Computed values

formula & symmetry & system & theory & remark & result & expt. \\
\hline
niobium(IV) telluride (NbTe$_{2}$) & - & freestanding sheet & DFT-PBE & - & work function 5.00 eV & - \\
trigonal lithium metaniobate & - & - & GW (G0W0 from PBE) & - & calculated smallest direct gap 5.075 eV & smallest direct gap 4.0 eV (single crystal, 298 K, direct transition) \\
Al2Ga3N5 & R3m & - & DFT-PBEsol & - & hole mass (harmonic mean over directions) 0.535 m_e & - \\
anti-K2NiF4-type OSb$_{2}$Sr$_{4}$ & - & under +2.25% shear between [100] and [001] & HSE06@PBE & - & calculated band gap 1.60 eV & - \\
rhombohedral magnesium silicon nitride (MgSiN$_{2}$) & R3m, rhombohedral & -1.5% isotropic strain within the (0001) plane & HSE06@PBE & - & calculated band gap 3.00 eV & unstrained MgSiN2 (Pna21): band gap 5.6 eV (X-ray emission and absorption) \\
trigonal ordered InP$_{0.5}$As$_{0.5}$ & P3m1, trigonal & - & PBE+D3(BJ) & without LO-TO splitting & top optical phonon 304 cm⁻¹ & - \\
Li2S & Fm-3m & - & DFT (LDA) & - & density 1.764 g/cm³; mean distance to the nearest neighbour 2.413 Å; lattice constant a 5.572 Å; mean distance from the Li site to its 4 nearest neighbours 2.413 Å & density 1.64 g/cm³, a = 5.72 Å (anti-fluorite, 298 K) \\
CoCrCl6 & - & sheet, +4% uniaxial strain along a shortest lattice vector, other dimensions held & DFT-PBEsol & - & net moment 0.38 μB per atom & - \\
BiGaO3 & Imma & - & SevenNet-l3i5 (machine-learned potential) & - & elastic Debye temperature 367.1 K & - \\
InGa3Te4 & P3m1 & - & PET-OMat-S+D3(BJ) (machine-learned potential) & - & elastic constant C44 11.40 GPa; Poisson's ratio (Hill average) 0.253 & - \\
orthorhombic CGe$_{4}$Si$_{5}$ & Imm2, orthorhombic & +1% isotropic strain within the (001) plane & DFT-PBEsol & - & longest distance from Si to its first shell of neighbours 2.385 Å; strain normal to the (001) plane -0.802 % & - \\
B1 lithium hydride & - & - & WC & without LO-TO splitting & top optical phonon 620 cm⁻¹ & highest zone-centre phonon 592 cm⁻¹ (zone-centre TO phonon) \\
monoclinic ordered Ge$_{0.25}$Si$_{0.75}$O$_{2}$ & C2/m, monoclinic & +1.6% isotropic strain within the (001) plane & DFT-PBEsol & - & mean electron mass 0.40 electron masses & - \\
tetragonal O$_{2}$SnZn & P4mm, tetragonal & - & PBE+D3(BJ) & doubtful & mean electron mass 0.32 electron masses & - \\
Nb2CN & R-3m & -1% biaxial strain in the (10-10) plane & PET-OMat-S (machine-learned potential) & - & volume 11.2 Å³ per atom & - \\
tetragonal HgNaP & P4/nmm, tetragonal & - & DFT-PBE & doubtful & density of states within about 0.2 eV of the Fermi level 0.044 states/eV per atom & - \\
triclinic AgAsCl$_{4}$ & P$\bar{1}$, triclinic & - & vdW-DF-C09 & - & energy of formation -0.63 eV per atom & - \\
hcp palladium & - & - & PET-MAD-S 1.6 (machine-learned potential) & - & shear modulus (Hill average) 38.45 GPa; Young's modulus (Hill average) 107.2 GPa; elastic constant C11 225.9 GPa; elastic constant C12 162.9 GPa; elastic constant C13 122.8 GPa; elastic constant C33 253.0 GPa & Pd (Fm-3m): shear modulus 44 GPa (ultrasonic pulse-echo overlap); Pd (fcc, Fm-3m): Young's modulus 117 GPa \\
In4As3P & P-43m & - & GFN1-xTB (tight binding) & - & volume 27.7 Å³ per atom & - \\
cubic potassium cadmium trifluoride & Pm$\bar{3}$m, cubic & - & DFT-PBE & - & longitudinal speed of sound in a polycrystal 4.625 km/s; transverse speed of sound in a polycrystal 2.314 km/s; elastic Debye temperature 296.0 K & - \\
HgSiNP & P3m1 & - & DFT-PBE & - & shear modulus (Hill average) 42.44 GPa; Young's modulus (Hill average) 109.6 GPa; elastic constant C11 139.7 GPa; elastic constant C12 51.32 GPa; elastic constant C13 49.26 GPa; elastic constant C33 219.7 GPa & - \\
CsCl-type RhZr & - & same cell size and shape as CuZr & DFT-PBE & - & mean distance to the nearest neighbour 2.831 Å; mean distance from the Rh site to its 8 nearest neighbours 2.831 Å & - \\
tetragonal NbRu$_{5}$Ta$_{2}$Ti$_{2}$ & P4/mmm, tetragonal & - & DFT-r2SCAN & doubtful: it includes the strain energy of another functional's geometry & energy of formation -0.53 eV per atom & - \\
rhombohedral ordered Cd$_{0.5}$Hg$_{0.5}$S$_{0.5}$Se$_{0.5}$ & R3m, rhombohedral & -2% isotropic strain within the (0001) plane & Stillinger-Weber (force field) & - & volume 25.7 Å³ per atom & - \\